First-principles data

At the HISS level, AgCuF6 (R-3) (+1.2% biaxial strain in the (11-20) plane) shows a net magnetization of 0.0 μ_B/atom.
According to PET-OMAD-S (machine-learned potential), α-cristobalite SiO2 (P41212) has a VRH shear modulus G of 37.50 GPa, a Hill-averaged Young's modulus of 54.47 GPa, an elastic stiffness constant C11 of 49.04 GPa, an elastic stiffness constant C12 of 2.77 GPa, an elastic stiffness constant C13 of -8.83 GPa and an elastic stiffness constant C33 of 39.86 GPa. When SiO2 (P41212) is measured, the shear modulus is 39.1 GPa (α-cristobalite, 298 K, Voigt-Reuss-Hill average), the Young's modulus is 65.17 GPa (α-cristobalite, 298 K, isotropic aggregate average from single-crystal elastic constants), the C11 is 59.4 GPa (single crystal, Brillouin scattering), the C12 is 3.8 GPa (Brillouin scattering), the C13 is -4.4 GPa (single crystal, Brillouin scattering) and the C33 is 42.4 GPa (Brillouin scattering).
At the r2SCAN meta-GGA level, NaAg3SiSe4 (P-43m) (remark: doubtful) shows a ⟨ε_∞⟩ of 4.763 and a long-wavelength refractive index n_∞ averaged over polarisation directions of 2.182.
At the DFT-LDA level, HfReSe2Te2 (P-6m2) shows a mean atomic volume of 24 A^3/atom.
At the DFT (PBEsol) level, Ba3SrCa2F6 (C2/m) shows a polycrystalline shear wave velocity of 2.162 km/s and a Debye temperature from elastic wave velocities of 242.6 K.
At the PET-MAD-S 1.6 (machine-learned potential) level, K2InScS4 (P-3m1) shows a VRH shear modulus G of 31.55 GPa, a Hill-averaged Young's modulus of 78.41 GPa, an elastic stiffness constant C11 of 99.19 GPa, an elastic stiffness constant C12 of 34.43 GPa, an elastic stiffness constant C13 of 24.54 GPa and an elastic stiffness constant C33 of 92.79 GPa.
At the DD-r2SCANH level, TiSi3C4 (Amm2) (+0.75% uniaxial strain along [010]) shows a calculated energy band gap of 2.4 eV.
At the PET-OMAD-S (machine-learned potential) level, half-Heusler HfRhBi shows a VRH shear modulus G of 53.73 GPa, a Hill-averaged Young's modulus of 142.2 GPa, an elastic stiffness constant C11 of 206.9 GPa, an elastic stiffness constant C12 of 97.47 GPa, an elastic stiffness constant C44 of 53.07 GPa and a Hill-averaged Poisson ratio of 0.323.
According to HSE06 hybrid DFT, PtIr2Cu3 (P-6m2) (+2.25% equibiaxial strain in (0001)) (remark: without LO-TO splitting) has a highest-frequency Γ mode without LO–TO splitting of 227 cm^-1.
According to r2SCAN meta-GGA, WCu5 (C2/m) has a calculated energy band gap of 0.0 eV.
At the HSE06 hybrid DFT level, WAuSe4 (P2/m) (in the CrAuSe4 lattice) shows a calculated energy band gap of 0.0 eV.
At the DFT (PBEsol) level, GdScO2 (R-3m) (at a pressure of 12 GPa) shows a highest spin magnetic moment among all atomic sites of 6.816 Bohr magnetons.
According to r2SCAN+D3(BJ), GeSbSe3 (R-3) has a calculated E_g^dir of 0.358 eV.
According to PET-OMAD-S+D3(BJ) (machine-learned potential), Mg2Ga2S5 (P-3m1) has a lowest q = 0 optical phonon frequency ν_opt (minus sign if imaginary) of 41.94 cm^-1.
At the HISS level, Y2ZnFe3 (R-3m) shows a net magnetization of 1.3 μ_B/atom.
According to optB88-vdW, LiAlSe2 (I-42d) (in the LiAlS2 lattice) has a calculated E_g^dir of 2.680 eV. When unstrained LiAlSe2 (Pna21) is measured, the band gap is 3.6 eV (powder, optical band gap).
According to HSE06 hybrid DFT, 15R-SiC (at a pressure of 15 GPa) has a calculated energy band gap of 2.9 eV. Measurements on SiC (15R, R3m) at ambient pressure find a band gap of 3.0 eV (indirect).
According to DFT (PBEsol), ZrNbMo (Imma) has a mean atomic volume of 19 A^3/atom.
According to r2SCAN+rVV10, InGeTe (R-3m) (in the InSnTe lattice) (remark: without LO-TO splitting) has a highest-frequency Γ mode without LO–TO splitting of 223 cm^-1.
According to SevenNet-l3i5 (machine-learned potential), CaPbO2S (P4mm) has an elastic stiffness constant C44 of 13.59 GPa, a Hill-averaged Poisson ratio of 0.314, a longitudinal acoustic velocity (polycrystalline average) of 3.911 km/s, a polycrystalline shear wave velocity of 2.037 km/s and a Debye temperature from elastic wave velocities of 253.7 K.
According to DFT (PBEsol), Zn2SnSiAs4 (I-42m) has a mean atomic volume of 23 A^3/atom.
At the r2SCAN meta-GGA level, Ga4PAs2Sb (P-42m) shows a directional harmonic mean hole mass ⟨1/m_h*⟩⁻¹ of 0.118 m0, a VRH shear modulus G of 45.61 GPa, a Hill-averaged Young's modulus of 112.5 GPa, an elastic stiffness constant C11 of 115.2 GPa and an elastic stiffness constant C12 of 48.02 GPa.
At the r2SCAN+SOC level, RhCu2Al (P4/mmm) shows a DOS within ~0.2 eV of E_F of 0.232 states/eV per atom and a mean Fermi speed of 6.739 10⁵ m/s.
At the HSE06 hybrid DFT level, YPtSb (F-43m) shows a calculated E_g^dir of 1.041 eV. When YPtSb (F-43m) is measured, the band gap is 0.16 eV (high-temperature resistivity).
At the HSE06 hybrid DFT level, BaGaGe (P-6m2) (remark: doubtful: it includes the strain energy of another functional's geometry) shows a formation energy from the elements of -0.6 eV per atom.
According to SOGGA, KBO2 (I-42d) has a static dielectric constant of 10.
According to DFT (PBEsol), Ni3PdZn8 (Pm-3m) (remark: doubtful) has a DOS within ~0.4 eV of E_F of 0.394 states/eV per atom.
At the r2SCAN meta-GGA level, Ba2ZrTiO6 (Fm-3m) shows a calculated energy band gap of 2.8 eV. Experimentally, Ba2ZrTiO6 (alloy, Pm-3m) has a band gap of 3.3 eV (diffuse reflectance).
At the DFT (PBEsol) level, Zr2TiCo6Sn3 (Immm) shows a formation energy from the elements of -0.4 eV per atom.
At the B3PW91 level, orthorhombic Ga2Se3 (Imm2) shows a calculated energy band gap of 1.9 eV. When Ga2Se3 (phase not stated) is measured, the band gap is 1.9 eV.
At the PET-OMAD-S (machine-learned potential) level, Hf4Al2SiGe3 (Cm) shows a VRH shear modulus G of 64.64 GPa, a Hill-averaged Young's modulus of 165.0 GPa, a frequency of the highest optical mode at Γ in the computed cell of 410.2 cm^-1, an enthalpy of mixing ΔH_mix from the Immm end members Hf2AlSi2 and Hf2AlGe2 of 3.111 meV atom⁻¹, a Hill-averaged Poisson ratio of 0.276 and a longitudinal acoustic velocity (polycrystalline average) of 4.616 km/s.
At the DD-PBE0 level, AgGa5S4Se4 (P-42m) shows a calculated energy band gap of 1.6 eV.